h-HoMnO₃ / r²SCAN / lattice parameter along the a axis: 6.086 Å / lattice constant c: 11.415 Å [lab value: a = 6.136, c = 11.42 Å (hexagonal, LuMnO3 type, 298 K, cooled from 1100 °C, X-ray diffraction)]
monoclinic Co₂Na₇O₆ [C2/c] / r²SCANh / lattice parameter along the a axis: 14.448 Å / lattice parameter b: 5.712 Å / lattice constant c: 10.499 Å / beta: 105.42 deg
scheelite-type CaO₄W / rVV10 / lattice parameter along the a axis: 5.278 Å / lattice constant c: 11.414 Å [lab value: a = 5.242, c = 11.372 Å (scheelite, 298 K, X-ray diffraction)]
orthorhombic BrIn [Cmcm] / B3LYP (remark: it relaxed far from the starting structure) / lattice parameter along the a axis: 4.808 Å / lattice parameter b: 22.090 Å / lattice constant c: 4.787 Å [lab value: a = 4.46, b = 12.39, c = 4.73 Å (diffraction, on the paper's own axes)]
orthorhombic BaO₅Y₂Zn [Pnma] / BLYP / lattice parameter along the a axis: 12.548 Å / lattice parameter b: 5.810 Å / lattice constant c: 7.237 Å [lab value: a = 12.324, b = 5.706, c = 7.068 Å (diffraction, on the paper's own axes)]
Al₂O₄Zn spinel [Fd3̄m] / BLYP / lattice parameter along the a axis: 8.230 Å [lab value: a = 8.086 Å (spinel, X-ray diffraction)]
orthorhombic BaV₂O₆·H₂O [P2₁2₁2₁] / BLYP (remark: it relaxed far from the starting structure) / lattice parameter along the a axis: 7.554 Å / lattice parameter b: 9.229 Å / lattice constant c: 10.758 Å
CoP3 [Im-3] / revTPSS / lattice parameter along the a axis: 7.654 Å [lab value: a = 7.711 Å (diffraction)]
gamma-Ag₂O₄W [Fd3̄m] / AM05 / lattice parameter along the a axis: 9.324 Å [lab value: a = 9.35 Å (powder)]
cubic Cu₁₂S₁₃Sb₄ [I4̄3m] / BLYP / lattice parameter along the a axis: 10.679 Å [lab value: a = 10.327 Å (tetrahedrite)]
rutile-type O₂Os / r²SCAN / lattice parameter along the a axis: 4.484 Å / lattice constant c: 3.195 Å [lab value: a = 4.51, c = 3.19 Å (tetragonal)]
rhombohedral STl₂ [R3] / GGA-PBE / lattice parameter along the a axis: 12.632 Å / lattice constant c: 19.324 Å [lab value: a = 12.12, c = 18.175 Å (X-ray diffraction)]
orthorhombic O₅PRbTi [Pna2₁] / MS2 / lattice parameter along the a axis: 12.971 Å / lattice parameter b: 6.513 Å / lattice constant c: 10.547 Å [lab value: a = 12.963, b = 6.503, c = 10.562 Å (293 K, diffraction, on the paper's own axes)]
cubic CeRh₃ [Pm3̄m] / GGA-PBEsol / lattice parameter along the a axis: 3.998 Å [lab value: a = 4.015 Å (polycrystal, powder X-ray diffraction)]
Fe3Al2Si4 [Cmcm] / r²SCAN-L / lattice parameter along the a axis: 3.628 Å / lattice parameter b: 12.169 Å / lattice constant c: 10.032 Å [lab value: a = 3.669, b = 12.385, c = 10.147 Å (293 K, diffraction, on the paper's own axes)]
tetragonal PdS / r²SCANh / lattice parameter along the a axis: 6.457 Å / lattice constant c: 6.622 Å [lab value: a = 6.429, c = 6.611 Å (tetragonal, single crystal, X-ray diffraction)]